{"formula": "ordered In0.5Ga0.5Se", "sg": "P-6m2", "xc": "optPBE-vdW", "calculated largest E_g near the Fermi energy [eV]": 0.464, "calculated HOMO-LUMO gap [eV]": 0.464}
{"formula": "S1 Sb6 Te8", "sg": "Cm", "case": "neutral vacancy on the Te sublattice (VTe) (site 5 of 5), 30 atoms per supercell", "xc": "BEEF-vdW", "calculated largest E_g near the Fermi energy [eV]": 0.457, "calculated HOMO-LUMO gap [eV]": 0.457}
{"formula": "TaIrGe (tantalum iridium germanide)", "sg": "F-43m", "case": "Pt substituting for Ir (PtIr), substitution level 1/8", "xc": "HSE", "calculated largest E_g near the Fermi energy [eV]": 1.562, "calculated HOMO-LUMO gap [eV]": 0.000, "experiment": "undoped TaIrGe (cubic half-Heusler (LiAlSi-type), F-43m): band gap = 1.64 eV (ceramic, 300 K, UV-vis diffuse reflectance)"}
{"formula": "Zr2TiGeO8", "sg": "I-4", "xc": "r²SCAN+rVV10", "calculated largest E_g near the Fermi energy [eV]": 3.654, "calculated HOMO-LUMO gap [eV]": 3.654}
{"formula": "PbCdSn2Se4", "sg": "P-1", "case": "In substituting for Pb, 1 in 4", "xc": "HSE", "calculated largest E_g near the Fermi energy [eV]": 0.234, "calculated HOMO-LUMO gap [eV]": 0.000}
{"formula": "ScAlTa2O8", "sg": "P2/m", "xc": "GGA-PBEsol", "calculated largest E_g near the Fermi energy [eV]": 2.273, "calculated HOMO-LUMO gap [eV]": 2.273}
{"formula": "MgNb2O6 (magnesium niobium oxide)", "sg": "P2_1/c", "case": "neutral vacancy on the O sublattice (VO) (site 3 of 3), 36 atoms per supercell", "xc": "BLYP", "calculated largest E_g near the Fermi energy [eV]": 2.762, "calculated HOMO-LUMO gap [eV]": 0.000, "experiment": "undoped MgNb2O6 (Pbcn): optical gap = 4.2 eV (single crystal, 15 K, optical absorption edge)"}
{"formula": "BiGaO3 (bismuth gallium oxide)", "sg": "P2_1/c", "xc": "HSE", "calculated largest E_g near the Fermi energy [eV]": 4.170, "calculated HOMO-LUMO gap [eV]": 4.170}
{"formula": "K2SrSnCl6 (potassium strontium tin chloride)", "sg": "R3", "case": "Na substituting for K (NaK) (site 2 of 2), substitution level 1/6", "xc": "rMS-RPBEl", "calculated largest E_g near the Fermi energy [eV]": 4.147, "calculated HOMO-LUMO gap [eV]": 4.147}
{"formula": "YSc4AlN6 (yttrium scandium aluminum nitride)", "sg": "Pm", "case": "Hf substituting for Sc (HfSc) (site 4 of 4), substitution level 1/16", "xc": "HSE", "remark": "doubtful: the cells may differ in a second way, such as a distortion that only some of them made, so their differences needn't come from the stated change", "calculated largest E_g near the Fermi energy [eV]": 1.181}
{"formula": "RbKAuP (rubidium potassium gold phosphide)", "sg": "Amm2", "xc": "DD-PBE0", "calculated largest E_g near the Fermi energy [eV]": 1.755, "calculated HOMO-LUMO gap [eV]": 1.755}
{"formula": "Sr2GeSe4", "sg": "Ama2", "case": "P substituting for Se (3-fold site), 1 in 16", "xc": "HISS", "calculated largest E_g near the Fermi energy [eV]": 1.741, "calculated HOMO-LUMO gap [eV]": 1.741, "net μ_spin per cell [Bohr magnetons]": 1, "max. atomic spin moment m_s [Bohr magnetons]": 0.444, "experiment": "undoped Sr2GeSe4 (Ama2): band gap = 2.0 eV (optical)"}
{"formula": "Zn2HfO4", "sg": "Imma", "xc": "DD-PBE0", "calculated largest E_g near the Fermi energy [eV]": 4.345, "calculated HOMO-LUMO gap [eV]": 4.345}
{"formula": "Cd1 Se2 Te1 Zn2", "sg": "Cm", "xc": "HSE", "calculated largest E_g near the Fermi energy [eV]": 1.784, "calculated HOMO-LUMO gap [eV]": 1.784}
{"formula": "Mg2Ni3O8 (magnesium nickel oxide)", "sg": "C2/m", "xc": "GGA-PBEsol", "calculated largest E_g near the Fermi energy [eV]": 0.693, "calculated HOMO-LUMO gap [eV]": 0.693}
{"formula": "CsHf2Br9 (cesium hafnium bromide)", "sg": "P2/c", "xc": "HSE", "calculated largest E_g near the Fermi energy [eV]": 4.314, "calculated HOMO-LUMO gap [eV]": 4.314}
{"formula": "pyrochlore Gd2Ti2O7", "xc": "HSEsol", "calculated largest E_g near the Fermi energy [eV]": 4.499, "calculated HOMO-LUMO gap [eV]": 4.499, "max. atomic spin moment m_s [Bohr magnetons]": 6.901, "experiment": "band gap = 3.5 eV (cubic pyrochlore), ordered moment = 1.9 μB (pyrochlore, for Gd, 0.25 K, less ordered Gd sublattice (1/4 of sites), 4-k model, neutron diffraction)"}
{"formula": "ordered PbSe0.5Te0.5", "sg": "Pm", "case": "As substituting for Te (AsTe) (site 2 of 3), substitution level 1/6", "xc": "r²SCAN", "calculated largest E_g near the Fermi energy [eV]": 0.645, "calculated HOMO-LUMO gap [eV]": 0.000, "experiment": "undoped PbSe0.5Te0.5 (alloy, Fm-3m): band gap = 0.3 eV (300 K, optical gap)"}
{"formula": "Cd2Zn5Te7", "sg": "R3m", "case": "neutral Te vacancy (site 4 of 7), 42-atom cell", "xc": "HSE", "calculated largest E_g near the Fermi energy [eV]": 1.808, "calculated HOMO-LUMO gap [eV]": 1.808}
{"formula": "Br1 Cl2 Cs4 H1", "sg": "P2/m", "xc": "DFT-LDA", "calculated largest E_g near the Fermi energy [eV]": 2.993, "calculated HOMO-LUMO gap [eV]": 2.993}
{"formula": "orthorhombic CuGeO3", "case": "Sb substituting for Cu (SbCu), substitution level 1/8", "xc": "r²SCAN+D3(BJ)-ATM", "remark": "not the ground state", "calculated largest E_g near the Fermi energy [eV]": 0.875, "calculated HOMO-LUMO gap [eV]": 0.000, "experiment": "undoped CuGeO3 (orthorhombic chain germanate, Pmma): band gap = 3.5 eV (optical absorption)"}
{"formula": "ordered Sn0.75Ge0.25SSe", "case": "Cl substituting for S (ClS) (site 3 of 4) in a sheet, substitution level 1/12", "xc": "HSE", "calculated largest E_g near the Fermi energy [eV]": 1.094, "calculated HOMO-LUMO gap [eV]": 0.000}
{"formula": "B1 H3 S1", "sg": "Pmc2_1", "case": "Se substituting for S (SeS), substitution level 1/12", "xc": "r²SCAN+D3(BJ)", "remark": "doubtful: the cell isn't fully relaxed", "calculated largest E_g near the Fermi energy [eV]": 4.923, "calculated HOMO-LUMO gap [eV]": 4.923}
{"formula": "La3MoO6 (lanthanum molybdenum oxide)", "sg": "R-3", "case": "neutral interstitial H (H_i), 40 atoms per supercell", "xc": "HSE", "remark": "not the ground state", "calculated largest E_g near the Fermi energy [eV]": 2.541, "calculated HOMO-LUMO gap [eV]": 2.541, "max. atomic spin moment m_s [Bohr magnetons]": 2.060}